Computed values

Compound; Symmetry; Case; experiment; Method; Remark; Result
AlIn; R3̄m; Ga_In, 1-in-16 replacement; -; PBE; doubtful; "c-axis length 14.90 angstrom; volume change per atom -1.559 %"
Zr₃Te₂S; R32; (101̄0) facet, film thickness 7.4 Å; -; HSE03; doubtful: the step to a band edge, which was taken from another method's bands, may not hold here; calculated minimum direct band gap 0.279 eV
MnCr₂S₄; I4₁/amd; Bi_Mn, 1-in-4 replacement; -; PBE; doubtful: the moment doesn't fit the electron count, so bands are partly filled on this k-mesh; "net spin magnetization integrated over the cell 9.667 Bohr magnetons; largest atomic spin magnetic moment 4.190 Bohr magnetons"
Sc₄InN₅; C2/m; (100) facet, film thickness 18.4 Å; -; r2SCAN; -; ionization potential 3.32 eV
Ti₂C; I4₁/amd; N_C, 1-in-8 replacement; -; RPBE; doubtful: it includes the strain energy of another functional's geometry; substitutional energy -1.82 eV
beta-GaS; P6₃/mmc; sheet, 1-layer; GaS (hexagonal layered, P63/mmc): optical gap 3.02 eV (few layers, film, 2 layers, UV-visible absorption spectroscopy); PBE0@PBE; -; calculated band-gap energy 3.96 eV
InAlN₂; P3m1; neutral V_N (next to 3 Al and 1 In), cell size N_atoms = 36; -; PBEsol; doubtful; "net spin magnetization integrated over the cell 0.389 Bohr magnetons; largest atomic spin magnetic moment 0.011 Bohr magnetons"
InAl₂P₃; Imm2; neutral V_P (next to 2 Al and 2 In), cell size N_atoms = 30; -; revPBE; -; "net spin magnetization integrated over the cell 1 Bohr magnetons; largest atomic spin magnetic moment 0.059 Bohr magnetons"
skippenite (Bi2Se2Te); R-3m; sheet, 2 layers; -; r²SCAN+D3(BJ); -; cleavage energy E_cl 0.33 J m-2
Al₅GaAs₆; P31m; -; -; PBEsol; -; volume 23.0 Å3/atom
Th₃B₂C₃; P2/m; S_B, 1-in-8 replacement; -; r2SCAN; -; substitutional energy -0.83 eV
WMo₂Si₆; C222; (001) facet, film thickness 19.7 Å; -; r2SCAN; -; surface energy 2.04 J m-2
Sr2PtAgAs2; P-6m2; Cd substituting for Ag, 1 in 4; -; PBEsol; -; "lattice parameter along the a axis 4.363 angstrom; c-axis length 8.718 angstrom; ⟨d⟩ from the doped site to its 3 NNs 2.551 angstrom; volume change per atom 0.842 %"
CdAs; Pbca; (001) facet, film thickness 4.1 Å; -; PBE; -; surface energy 0.35 J m-2
KLiBi₂Al₂Ta₂O₁₂; I4mm; -; -; MACE-MPA-0+D3(BJ) (machine-learned potential); -; highest zone-center phonon frequency of the computed cell 974.8 cm^-1
Na₆CuAgO₄; R3̄; -; -; MACE-MPA-0 (machine-learned potential); -; "Hill-averaged shear modulus G_H 11.14 GPa; isotropic Young's modulus in the Voigt–Reuss–Hill (VRH) scheme 30.66 GPa; highest zone-center phonon frequency of the computed cell 602.9 cm^-1; Poisson's ratio (Voigt–Reuss–Hill average) 0.376; polycrystalline P-wave velocity 4.147 km s⁻¹; polycrystalline shear wave velocity 1.846 km s⁻¹"
NiFe; R3̄m; (112̄0) facet, film thickness 7.6 Å; -; r2SCAN; doubtful: it includes the strain energy of another functional's geometry; surface energy 2.28 J m-2
MnSeO₄; Cmcm; neutral Mn_Se, 36-atom supercell, elemental reference states; -; PBEsol; not the ground state; formation energy E_f -3.07 eV
MgZnBr₄; P1̄; -; -; LDA; -; volume 24.6 Å3/atom
SnSi₂CGe₂; Imm2; (100) facet, film thickness 5.6 Å; -; PET-OMat-S (machine-learned potential); -; surface energy 1.01 J m-2
CoAs; Pnma; (010) surface, 7.0 Å film; -; LDA; doubtful; WF 5.21 eV
TaNbP₂O₁₀; P4mm; neutral Ta_P, 28-atom supercell, elemental reference states; -; PBEsol; doubtful: it includes the strain energy of another functional's geometry; formation energy E_f -0.74 eV
BeGeAs₂; R3m; (112̄0) facet, film thickness 9.7 Å; -; PBE; -; "mean nearest-neighbour distance 2.295 angstrom; height difference between the highest and lowest nuclei in the film 8.178 angstrom; shortest nearest-neighbor distance 2.178 angstrom"
AlGaAs₂; Cm; (010) facet, film thickness 4.0 Å; -; AM05; doubtful: it includes the strain energy of another functional's geometry; surface energy 0.56 J m-2